Calculated properties

Ga2Al3BAs6 (space group P3m1) by PET-OMAD-S (machine-learned potential) (remark: without LO-TO splitting) => ω_max(Γ) 597 1/cm
zinc-blende cadmium selenide (space group F-43m, cubic), at 2 gigapascals by PBEsol+D3(BJ) (remark: without LO-TO splitting) => ω_max(Γ) 200 1/cm; vs experiment: CdSe (zincblende, F-43m) at ambient pressure: zone-centre TO phonon 169 cm⁻¹ (300 K)
half-Heusler SnPtMn (space group F-43m, cubic), at 3 gigapascals by DFT (PBEsol) (remark: without LO-TO splitting) => ω_max(Γ) 190 1/cm
PbSb2O6 (lead metaantimonate) (space group R3, rhombohedral) by r²SCAN+rVV10 (remark: without LO-TO splitting) => ω_max(Γ) 724 1/cm
TaAs2 (tantalum diarsenide) (space group C2/m, monoclinic), -0.8% isotropic strain within the (010) plane by DFT (PBEsol) (remark: without LO-TO splitting) => ω_max(Γ) 292 1/cm; vs experiment: TaAs2 (C2/m): highest zone-centre phonon 286 cm⁻¹ (by Raman scattering, on a single crystal)
RuO2 (ruthenium dioxide) (space group P4_2/mnm, tetragonal), at 6 gigapascals by WC (remark: without LO-TO splitting) => ω_max(Γ) 756 1/cm; vs experiment: RuO2 (rutile, P42/mnm) at ambient pressure: highest zone-centre phonon 716 cm⁻¹ (single crystal, B2g, highest of Raman-active modes only, Raman scattering)
ordered Ga0.2Al0.8P0.2As0.8 (space group R3m, rhombohedral) by GFN1-xTB (tight binding) (remark: without LO-TO splitting) => ω_max(Γ) 419 1/cm
WO3 (space group P4/nmm) by DFT (r2SCAN) (remark: without LO-TO splitting) => ω_max(Γ) 1056 1/cm
PtCo3Si4 (space group R3, rhombohedral) by GFN1-xTB (tight binding) (remark: without LO-TO splitting) => ω_max(Γ) 391 1/cm
NaCl-type ytterbium monoselenide, +3% isotropic strain within the (001) plane by DFT (PBEsol) (remark: without LO-TO splitting) => ω_max(Γ) 148 1/cm
ordered In0.5Ga0.5P0.5Sb0.5 (space group Pmm2, orthorhombic), -2.4% isotropic strain within the (100) plane by DFT (PBE) (remark: without LO-TO splitting) => ω_max(Γ) 300 1/cm
rock-salt HfN (space group Fm-3m), +2.4% biaxial strain in the (001) plane, other dimensions held by optB88-vdW (remark: without LO-TO splitting) => ω_max(Γ) 490 1/cm